Computed values

## Sn₂PtS₅Se (space group No. 156), +0.5% uniaxial strain parallel to [0001]
PBE+D3(BJ) results
average volume per atom: 21.2 Å^3/atom

## CdO (space group Fm-3m)
revTPSS results
average volume per atom: 13.2 Å^3/atom
expt.: volume 12.95 Å³/atom (diffraction)

## Ti₂Ga (space group No. 194)
revPBE results
average volume per atom: 16.5 Å^3/atom
expt.: volume 16.15 Å³/atom (diffraction)

## Hg₃ZnS₃Se (space group No. 6)
r²SCAN results
average volume per atom: 25.2 Å^3/atom

## zinc-blende gallium arsenide
PBEsol+D3(BJ) results
average volume per atom: 22.0 Å^3/atom
expt.: volume 22.59 Å³/atom (diffraction)

## B2 AgSc (space group No. 221)
PET-OMat-S (machine-learned potential) results
average volume per atom: 20.3 Å^3/atom
expt.: volume 19.86 Å³/atom (diffraction)

## AuAg₂Sb₃ (space group No. 42)
GGA-PBEsol results
average volume per atom: 21.8 Å^3/atom

## Sb2Te3 (space group C2/m)
r2SCAN+D3(BJ) results
average volume per atom: 33.1 Å^3/atom
expt.: Sb2Te3 (R-3m): volume 31.24 Å³/atom (diffraction)